Simulation summary

DFT-PBEsol gives beryllium sulphate (I-4, #82) (+1.2% (001) biaxial strain) a bulk modulus of 31 GPa.
GLLB-SC predicts that MgCdSe2 (R-3m) has a computed band gap of 1.70 eV.
DFT-PBE gives MoSi2-type TaNi$_2$ a formation energy of -0.34 eV/atom.
DFT-PBE predicts that AgPt (P4/mmm, #123) (remark: doubtful: the cell and its end members may not have kept one structure) has an energy of mixing from Pt and Ag in the Fm-3m structure of 50.66 meV/atom.
DFT (LDA) predicts that Cu3Sb (Fm-3m) has a volume of 13.9 Å³/atom.
SCAN gives PbZnS$_2$ (P-4m2, #115) an electron effective mass of 0.36 m_e.
DFT (LDA) gives defect chalcopyrite mercury gallium selenide a hole mass (harmonic mean over directions) of 0.194 m_e.
DFT-PBEsol gives NiAs-type SnCu a lowest optical phonon at the zone centre (negative if imaginary) of 115.6 cm⁻¹, a resistivity from phonons at 300 K (in the basal plane) of 5.019 μΩ cm, a resistivity from phonons at 300 K (along c) of 6.710 μΩ cm, an electron-phonon coupling constant λ of 0.322 and an electrons' mean free path at 300 K of 16.98 nm.
DFT-r2SCAN gives vanadium monoboride (Cmcm, #63) (lattice parameters set to NiB values) a computed band gap of 0.00 eV.
Experimentally, CdSe (P63mc) has a bulk modulus of 53 GPa (wurtzite). Stillinger-Weber (force field) gives wurtzite CdSe (P63mc) a bulk modulus of 54 GPa.
DFT-PBEsol gives ordered Zr$_{0.5}$Ti$_{0.5}$N (P4/nmm, #129) (2/2 superlattice) a resistivity at 300 K of 25.6 μΩ cm.
In the lab, Rb2S (Fm-3m) shows a volume of 37.31 Å³/atom (diffraction). PET-OMat-S (machine-learned potential) gives antifluorite Rb2S (Fm-3m) a volume of 40.1 Å³/atom.